Calculated properties

[PET-OMat-S (machine-learned potential)] tetragonal CoFePt2 (I-4m2) (remark: not the ground state): heat of formation = -0.14 eV per atom
[GGA-PBEsol] orthorhombic Rb2Cu2OSe (Amm2): lowest ω_opt(Γ) (< 0 if imaginary) = -27.18 cm⁻¹
[r²SCAN] tetragonal MgNi2Ga (P4/mmm): lowest ω_opt(Γ) (< 0 if imaginary) = 156.6 cm⁻¹
[GGA-PBEsol] La2Pt2Al (Immm): B_0 = 105 GPa
[DFT-LDA] BaPdPbSi2 (I4mm), on the lattice of BaPdGeSi2: DOS near E_F (about ±0.2 eV) = 0.324 states/eV per atom
[r²SCAN] monoclinic SrS2 (C2/c): S-site bond distance averaged over the first neighbor shell = 2.112 angstrom
[WC] tetragonal Cu2PS4 (I-42m): heat of formation = -0.26 eV per atom
[PBE0] pyrite-type SiO2 (Pa-3), at 6 GPa: calculated E_g^dir = 7.689 eV; vs experiment: SiO2 (P42/mnm) at ambient pressure: optical gap = 8.75 eV (single crystal, 290 K, optical absorption threshold)